Computed values

* wurtzite beryllium monoxide (space group No. 186): GGA-PBEsol volume per atom 6.8 Å^3/atom; vs lab value: volume = 6.90 Å³/atom (diffraction)
* Sc$_{2}$GaN$_{3}$ (space group No. 71), (001)-plane biaxial strain: -1.2%: SG4 calculated energy gap 0.65 eV
* PdNi$_{2}$ZnCd$_{2}$ (space group No. 107): HSE06 volume per atom 14.6 Å^3/atom
* rock-salt sodium fluoride: PET-MAD-S 1.6 (machine-learned potential) volume per atom 12.1 Å^3/atom; vs lab value: volume = 12.44 Å³/atom (303 K, diffraction)
* Si$_{2}$CN$_{4}$ (space group No. 41), strained +1.5% in shear between [001] and [100]: HSE06 calculated energy gap 5.77 eV
* Si7Ge9 (space group P3m1), +1.6% uniaxial strain along [0001]: GGA-PBEsol lowest Γ-point phonon frequency excluding acoustic modes (imaginary reported as negative) 36.86 cm⁻¹
* CsNaLiTaS$_{4}$ (space group No. 82): GGA-PBEsol ε(0) 8.2
* HfCrAg (space group No. 129): optB88-vdW near-Fermi-level density of states (DOS, window half-width ≈ 0.2 eV) 0.672 states/eV per atom
* dimagnesium tricarbide (space group No. 12), +3.6% strain applied along the [001] axis: r²SCAN+D4 volume per atom 10.9 Å^3/atom
* Ba$_{2}$GeTe$_{2}$F$_{2}$ (space group No. 115): SCAN+rVV10 ΔH$_{f}$ -2.35 eV atom⁻¹
* Li$_{3}$PTeSe$_{3}$ (space group No. 8): GGA-PBEsol calculated lowest direct bandgap 1.758 eV
* Cu3TaSSe3 (space group R3m): PET-MAD-S 1.6+D3(BJ) (machine-learned potential) ΔH$_{f}$ -0.60 eV atom⁻¹
* SrZn2P2 (space group P-3m1), at 6 GPa: PBEsol+D3(BJ) m$_{e}$* 0.33 m_e
* Zr6Ti4ZnAg (space group I4/mmm): HISS calculated energy gap 0.00 eV
* ordered Cd$_{0.2}$Hg$_{0.8}$S$_{0.2}$Te$_{0.8}$ (space group No. 44): SOGGA11 (remark: doubtful: the gap is so narrow that the bands may be inverted) m$_{e}$* 0.04 m_e
* chalcopyrite zinc silicon diarsenide: r²SCAN direction-averaged optical dielectric constant 10.99, orientationally averaged refractive index in the long-wavelength limit 3.315; vs lab value: electronic permittivity = 10.475 (along c), refractive index = 3.19 (chalcopyrite, at 10600 nm)
* Ta$_{2}$NbV$_{3}$Mn$_{6}$ (space group No. 65), (010)-plane biaxial strain: +2%: r²SCAN cell parameter a 4.262 Å, b-axis lattice constant 12.33 Å, c-axis length 6.033 Å, mass density 9.817 g/cm3, average nearest-neighbor distance ⟨d$_{NN}$⟩ 2.524 Å, shortest V–X distance (X in the first shell) 2.499 Å
* La$_{2}$YInN (space group No. 123): HSE06 calculated energy gap 0.00 eV
* ordered GaP$_{0.75}$Sb$_{0.25}$ (space group No. 121): LDA calculated lowest direct bandgap 0.788 eV
* ordered InSe$_{0.5}$S$_{0.5}$ (space group No. 160): HSE06+D3(BJ) calculated energy gap 1.43 eV
* Ge4Si (space group I4/mmm): GGA-PBEsol volume per atom 18.1 Å^3/atom
* HfTi$_{2}$Fe (space group No. 71): LAK near-Fermi-level density of states (DOS, window half-width ≈ 0.2 eV) 0.803 states/eV per atom, average Fermi velocity 2.521 10⁵ m/s
* MgTiRhTl (space group F-43m): HSE06 m$_{e}$* 0.96 m_e
* chalcopyrite cadmium germanium diarsenide (space group No. 122), at 2 gigapascals: GW (G₀W₀@HSE06) calculated energy gap 0.85 eV; vs lab value: CdGeAs2 (I-42d) at ambient pressure: band gap = 0.57 eV
* NiCu5 (space group P2/m): EAM (force field) volume per atom 11.7 Å^3/atom
* ordered In$_{0.5}$Al$_{0.25}$Ga$_{0.25}$S (space group No. 1), constrained to the In$_{2}$AlGaSe$_{4}$ lattice: r²SCAN lowest Γ-point phonon frequency excluding acoustic modes (imaginary reported as negative) 27.93 cm⁻¹
* titanium orthosilicate (space group No. 216), (001)-plane biaxial strain: +3%: GGA-PBEsol calculated lowest direct bandgap 4.054 eV
* BaMgPt2O6 (space group Amm2): r²SCAN ε(0) 16.4
* Rh$_{2}$PtNiAl$_{4}$ (space group No. 166), strained +1.5% in shear between [1$\bar{1}$00] and [0001]: MACE-MPA-0 (machine-learned potential) strain-induced change in total energy 0.428 meV atom⁻¹, shear stress σ$_{s}$ 0.683 GPa
* Bi2Te3-type indium sesquitelluride, +2.4% strain applied along the [0001] axis: LDA+SOC near-Fermi-level density of states (DOS, window half-width ≈ 0.2 eV) 0.381 states/eV per atom
* copper(I) chromite (space group No. 63): PBEsol+U highest spin moment of any atom 2.972 Bohr magnetons; vs lab value: CuCrO2 (R-3m): ordered moment = 2.8 μB (for Cr, give or take 0.2, the largest moment of an elliptical helix, at 5 K, by neutron diffraction, on a single crystal)
* Ca$_{2}$Hf$_{3}$O$_{8}$ (space group No. 12), strained +1.5% in shear between [100] and [010]: TPSSh calculated energy gap 5.24 eV